First-principles data

Q: What does PBEsol give for Co2PtSi6 (space group P-3m1)?
A: The mean atomic volume is 14 A^3/atom.

Task: estimate the r2SCAN result for CuGeAs (space group F-43m).
Answer: mean atomic volume 18 A^3/atom

When RbYS2 (R-3m) is measured, the volume is 26.95 Å³/atom (302 K, diffraction).
Task: estimate the PBE result for RbYS$_{2}$ (space group No. 166).
Answer: mean atomic volume 28 A^3/atom

In experiments on ReSTe (F-43m) at ambient pressure, the volume is 21.19 Å³/atom (diffraction).
Task: estimate the PBE+D3(BJ) result for ReSTe (space group No. 160) (at 1.5 GPa).
Answer: mean atomic volume 19 A^3/atom

Task: estimate the PBEsol result for KLaSn$_{2}$O$_{6}$ (space group No. 123).
Answer: mean atomic volume 13 A^3/atom

Q: What does PBE give for RuCoCuAl$_{3}$ (space group No. 38) (+1.2% uniaxial strain along [100])?
A: The mean atomic volume is 13 A^3/atom.

Task: estimate the PET-OMat-S (machine-learned potential) result for PbSi2 (space group C2/m).
Answer: mean atomic volume 26 A^3/atom

Task: estimate the WC result for ordered Ge$_{0.25}$Si$_{0.75}$ (space group No. 11) (at 4.5 GPa).
Answer: mean atomic volume 20 A^3/atom

Q: What does r2SCAN give for Ag2InGaS4 (space group I-4)?
A: The mean atomic volume is 23 A^3/atom.

Measurements on HfN (Fm-3m) find a volume of 11.53 Å³/atom (diffraction).
Task: estimate the SCAN result for HfN (space group No. 194).
Answer: mean atomic volume 11 A^3/atom

Q: What does PET-MAD-S 1.6 (machine-learned potential) give for Mg$_{4}$TiN$_{4}$ (space group No. 215)?
A: The mean atomic volume is 12 A^3/atom.

Task: estimate the LDA result for chalcopyrite LiGaTe$_{2}$.
Answer: mean atomic volume 29 A^3/atom

Task: estimate the PBE+D3(BJ) result for HgGaS$_{2}$ (space group No. 187).
Answer: mean atomic volume 25 A^3/atom

Q: What does EAM (force field) give for Fe$_{2}$CoCu (space group No. 65)?
A: The mean atomic volume is 12 A^3/atom.

Task: estimate the PET-OMat-S (machine-learned potential) result for Ba2Si3Ge (space group Imm2) (+1.5% uniaxial strain along [010]).
Answer: mean atomic volume 27 A^3/atom

In the lab, unstrained Ti3Au (Pm-3n) shows a volume of 16.54 Å³/atom (diffraction).
Q: What does PBEsol give for beta-Ti$_{3}$Au (space group No. 223) (-1% biaxial strain in the (001) plane)?
A: The mean atomic volume is 16 A^3/atom.